Task: estimate the PBE result for Ba2TiRuO6 (space group P4/mmm).
Answer: magnetic moment 0.07 Bohr magnetons per atom

Q: What does PBE+U give for CoZnFe4O8 (space group F-43m, cubic)?
A: The magnetic moment is 1.21 Bohr magnetons per atom.
Experiment gives Co0.5Zn0.5Fe2O4 (alloy, Fd-3m) a saturation moment per atom of 0.8286 μB (nanostructure, 4 K, VSM to 10 T).

Q: What does PBE give for Mn3Ir2Al3 (space group P-6m2, hexagonal) (uniaxial strain ε = -1% along [0001])?
A: The magnetic moment is 1.22 Bohr magnetons per atom.

Task: estimate the PBE+D3(BJ) result for WVS3Te (space group P3m1, trigonal).
Answer: magnetic moment 0.11 Bohr magnetons per atom